Simulation summary

HSE run on InGa3AsSb3 (R3m) finished: D(E) averaged from about 0.2 eV below to about 0.2 eV above E_F = 0.032 states/eV per atom
optB86b-vdW run on Pb3SnTe4 (R-3m) (remark: doubtful) finished: electron effective mass m* = 0.13 m₀
GGA-PBEsol run on rhombohedral MgLu2GeO6 (R3, #146), (0001) biaxial strain, ε = +2.4% finished: static dielectric constant ε_0 = 15.7
GGA-PBEsol run on SrNa6F8 (R-3) finished: formation energy per atom = -2.86 eV per atom
HSE run on rhombohedral In3SnGe2Sb3 (R3, #146) finished: bulk modulus B = 36 GPa
r2SCAN+rVV10 run on trigonal TiSnPtSe6 (P312, #149), under 3 GPa finished: lowest zone-center optical phonon frequency (negative if imaginary) = -77.50 1/cm
r²SCAN run on rhombohedral FrRb2Ag3Sb2 (R-3m, #166) finished: atomic volume = 35.3 Å³/atom
r2SCAN+D3(BJ)-ATM run on trigonal sodium hexafluorostannate (Na2SnF6) (P-31m, #162) finished: lowest zone-center optical phonon frequency (negative if imaginary) = 70.57 1/cm, average ε_∞ = 1.964, isotropically averaged refractive index n(λ → ∞) = 1.401, double refraction (n_e − n_o) = 0.001
HSE run on tetragonal BaZnIn3 (I-4m2, #119) finished: D(E) averaged from about 0.2 eV below to about 0.2 eV above E_F = 0.291 states/eV per atom
vdW-DF3-opt2 run on orthorhombic silica (SiO2) (Pna21, #33) finished: atomic volume = 14.2 Å³/atom [observed: SiO2 (P3221): volume 12.55 Å³/atom (diffraction)]
r²SCAN run on trigonal AlBN2 (P3m1, #156) finished: lowest zone-center optical phonon frequency (negative if imaginary) = 318.2 1/cm, direction-averaged lattice contribution to the thermal conductivity at 300 K = 23.68 W/mK, κ_L (⊥ c, 300 K) = 17.46 W/mK, lattice thermal conductivity κ_L along c at 300 K = 36.11 W/mK, isotopically pure lattice thermal conductivity κ_pure at 300 K, averaged over x, y and z = 23.83 W/mK
r2SCANh run on monoclinic Sr2TaNbF14 (Pm, #6) finished: calculated band gap = 6.49 eV